According to optB88-vdW, a trigonal KRhSe2(10-10) slab in P-3m1 (13.2 Å film) has an ionization potential (IP) of 3.65 eV. At the PET-MAD-S 1.6 (machine-learned potential) level, a substitutional Rh impurity at the Ga site in beta-CoGa (1 in 16) shows a substitution energy of 1.26 eV. According to HSE06, tetragonal MoIr3Al2 in P4/mmm has a calculated energy band gap of 0.00 eV. At the OFR2 level, a substitutional Pt impurity at the Rh site in cubic Ca2Rh in Fm-3m (1 in 16) shows a density of states within about 0.4 eV of the Fermi energy of 0.613 states/eV per atom. At the PBEsol level, Ag2ZnSiO4 in I-4 (remark: doubtful) shows a one-third of the trace of the high-frequency dielectric tensor of 4.982 and a n_avg (long-wavelength limit, mean over directions) of 2.232. At the PBEsol level, a substitutional Te impurity at the Sb site in tetragonal MgAuSb in I-4m2 (under -2% of biaxial strain in the (001) plane, 1 in 8) shows a density of states within about 0.4 eV of the Fermi energy of 0.230 states/eV per atom. At the AM05 level, tetragonal Mg2Zn2S3Se in P4/mmm shows a formation enthalpy of -0.88 eV atom⁻¹. According to HSE06, a 4H-Ag(11-20) slab in P6_3/mmc (5.7 Å film) has a calculated energy band gap of 0.00 eV. When bulk Ag (Fm-3m) is measured, the band gap is 0 eV (a metal, no gap). At the PBEsol level, a neutral Ni vacancy in NiCu4 in I4/mmm (25-atom cell, Ni-rich) shows an E_form of 1.32 eV. At the HSEsol level, a free-standing 2D crystal of orthorhombic ordered SnS0.5Se1.5 in Pmn2_1 (2 layers) shows a calculated minimum vertical band gap of 1.515 eV. At the DD-RSH-CAM level, a neutral Li self-interstitial in orthorhombic LiH2SeI in Pmma (40-atom cell) shows a calculated widest DOS gap near the Fermi level E_F of 2.599 eV, a calculated E_LUMO − E_HOMO of 2.470 eV, a net spin magnetisation per cell of 1 μ_B and a largest atomic spin magnetic moment of 0.268 μ_B. At the HSE06 level, a hexagonal ScZrSnC(11-20) slab in P-6m2 (5.0 Å film) shows a calculated energy band gap of 0.00 eV. According to PBEsol, orthorhombic NbVMoSi in Ama2 has a density of states within about 0.4 eV of the Fermi energy of 0.748 states/eV per atom, a VRH shear modulus G of 119.3 GPa, an isotropic Young's modulus in the Voigt–Reuss–Hill (VRH) scheme of 303.9 GPa, an ω_max(Γ) of the simulation cell of 331.9 cm⁻¹, a ΔH_mix relative to V2MoSi (P42/mmc) and Nb2MoSi (P42/mmc) of 12.35 meV/atom and a Poisson's ratio (Voigt–Reuss–Hill average) of 0.274. According to PBEsol, an elpasolite Rb2NaCrF6(110) slab (11.9 Å film) has an electron affinity of 2.66 eV. According to HSE06, triclinic Pb2Sn2SeTe3 in P1 has a calculated widest DOS gap near the Fermi level E_F of 0.531 eV and a calculated E_LUMO − E_HOMO of 0.531 eV. At the LDA level, a neutral Co vacancy defect (12-fold site) in rhombohedral Zr4Co7Ge3Si3 in R3m (34-atom cell, from the pure elements) (remark: doubtful: it includes the strain energy of another functional's geometry) shows an E_form of 2.12 eV. At the r2SCAN level, a substitutional Y impurity at the La site (next to 3 S and 3 Se) in rhombohedral La8AsSe4S3 in R-3m (1 in 16) (remark: doubtful) shows a length of lattice vector c of 20.98 Å. According to optB88-vdW, a neutral Se-on-Te antisite in In5Te2SeS2 in C2/m (30-atom cell) has a density of states within about 0.4 eV of the Fermi energy of 0.389 states/eV per atom. According to PET-MAD-S 1.6 (machine-learned potential), neutral interstitial C in tetragonal Y2Zn2In in P4/mbm (30-atom cell, from the pure elements) has an E_form of 0.67 eV. At the r²SCAN+SOC level, a neutral Xe interstitial in Sr2AuGa4Ge3 in P-4m2 (40-atom cell, from the pure elements) (remark: doubtful: it includes the strain energy of another functional's geometry) shows an E_form of 6.18 eV. At the optB88-vdW level, the (100) surface of MgHfBi in P4/nmm (10.8 Å film) shows a density of states within about 0.2 eV of the Fermi energy of 0.478 states/eV per atom. According to EAM (force field), orthorhombic CoCu5Pd3 in Imm2 has a VRH shear modulus G of 36.53 GPa, an isotropic Young's modulus in the Voigt–Reuss–Hill (VRH) scheme of 100.7 GPa, an ω_max(Γ) of the simulation cell of 225.6 cm⁻¹, a ΔH_mix relative to CoPd8 (I4/mmm) and CoCu8 (I4/mmm) of -4.690 meV/atom, a Poisson's ratio (Voigt–Reuss–Hill average) of 0.378 and a longitudinal wave speed c_L in a polycrystal of 4.327 km s⁻¹. According to PBEsol, a neutral La self-interstitial in tetragonal BaLaBi in I4/mmm (30-atom cell, from the pure elements) has an E_form of 1.57 eV. At the HISS+SOC level, post-perovskite MgGeO3 in Cmcm shows a calculated minimum vertical band gap of 5.994 eV. Experimentally, MgGeO3 (Pbca) has an optical gap of 5.68 eV (polycrystal, 295 K, diffuse reflectance). At the PBEsol level, a hexagonal HfMoAs(10-10) slab in P-62m (18.3 Å film) shows a density of states within about 0.2 eV of the Fermi energy of 0.535 states/eV per atom. At the HSE06 level, a substitutional W impurity at the Nb site in hexagonal NbAu2 in P6/mmm (1 in 9) shows a density of states within about 0.4 eV of the Fermi energy of 0.287 states/eV per atom. At the r2SCAN level, the (11-20) surface of Hf4GeC2P in P-6m2 (5.0 Å film) shows an E_surf of 2.40 J/m2. According to HSE06, the (100) surface of Nb5Sn in Cmmm (6.9 Å film) has a density of states within about 0.2 eV of the Fermi energy of 0.778 states/eV per atom. According to HSE06, a substitutional Ba impurity at the K site in rhombohedral KTe3O6F in R-3 (1 in 4) has a calculated widest DOS gap near the Fermi level E_F of 4.205 eV and a calculated E_LUMO − E_HOMO of 0.000 eV. At the r2SCAN level, a tetragonal HfPd2Si2(100) slab in I4/mmm (5.8 Å film) shows an E_surf of 1.83 J/m2. At the vdW-DF-cx level, monoclinic Cd3ZnSTe2Se in Pm (remark: doubtful: it includes the strain energy of another functional's geometry) shows a ΔH_mix relative to Cd3ZnSTe3 (Amm2) and Cd3ZnSSe3 (Amm2) of 16.94 meV/atom. According to RS-DDH, monoclinic ZrTi2N2O3 in C2/m has a calculated widest DOS gap near the Fermi level E_F of 3.226 eV and a calculated E_LUMO − E_HOMO of 3.226 eV.